DFT results

compound & symmetry & system & method & remark & result & measured \\
\hline
Na5ReO6 & #12 & Mg substitutional on Na (site 1 of 3), with 6.67% magnesium & LDA & doubtful: a missing or small moment may come from starting with too little spin, or none & calculated largest Eg near the Fermi energy 2.224 eV & - \\
Ge2SSe & #26 & 2D sheet, 2 monolayers & HSE06 & - & calculated minimum direct band gap 1.906 eV & bulk Ge2SSe (alloy, Pnma): smallest direct gap = 1.38 eV (polarised absorption and photoreflectance) \\
TiTaSi4 & #38 & - & PBEsol & - & atomic volume 14.2 A^3/atom & - \\
TiSiC2 & #156 & - & PBE & doubtful & CBM effective mass 0.26 m_0 & - \\
CuGaPCl & #24 & Zn substitutional on Cu, with 12.5% zinc & PBEsol & - & a-axis lattice constant 5.506 Å; b lattice parameter 5.615 Å; c 10.57 Å; average distance from the dopant site to its 2 nearest neighbors 2.295 Å; relative change in mean atomic volume 1.130 % & - \\
CaGe2 & #186 & - & PBEsol & - & formation energy -0.51 eV atom⁻¹ & - \\
Co2GeSi & #4 & (001) surface plane, 13.5-Å-thick slab & PBEsol & - & average nearest-neighbor distance 2.296 Å; distance between the top and bottom atomic planes of the slab 12.80 Å; separation of the closest pair of atoms 2.206 Å & - \\
marcasite-type FeP2 & #58 & (010) surface plane, 14.1-Å-thick slab & r2SCAN+rVV10 & doubtful & CBM depth below vacuum 5.22 eV & - \\
ScHf3 & #194 & (0001) surface plane, 7.6-Å-thick slab & PBE & - & average nearest-neighbor distance 3.063 Å; distance between the top and bottom atomic planes of the slab 5.061 Å; separation of the closest pair of atoms 3.042 Å & - \\
MoO3 & #129 & - & PBEsol & - & formation energy -1.98 eV atom⁻¹ & MoO3 (orthorhombic MoO3 type, Pnma): formation enthalpy = -180.3 kcal/mol, or -1.955 eV/atom (298 K) \\
Sb2MnFeO6 & #146 & - & LDA & not the ground state & largest on-site spin moment 3.624 μ_B & - \\
GaAlP2 & #160 & (11-20) surface plane, 9.6-Å-thick slab & PET-OMat-S (machine-learned potential) & - & surface energy 0.83 J/m2 & - \\
GaAlSbAs & #160 & neutral interstitial Al, supercell size: 28 atoms & LDA & - & calculated largest Eg near the Fermi energy 0.413 eV; calculated E_LUMO − E_HOMO 0.000 eV & - \\
ZrNiGe2 & #31 & (100) surface plane, 7.9-Å-thick slab & PBE & - & surface energy 1.22 J/m2 & - \\
GaAl2N3 & #36 & S substitutional on N (next to 2 Al and 2 Ga), 1/18 substitution & LDA & doubtful: it includes the strain energy of another functional's geometry & energy of substitution 4.02 eV & - \\
PbTe & #194 & (010) surface plane, 3.9-Å-thick slab & r2SCAN & - & work function φ 4.49 eV & PbTe (cubic, Fm-3m): work function = 5 eV (298 K) \\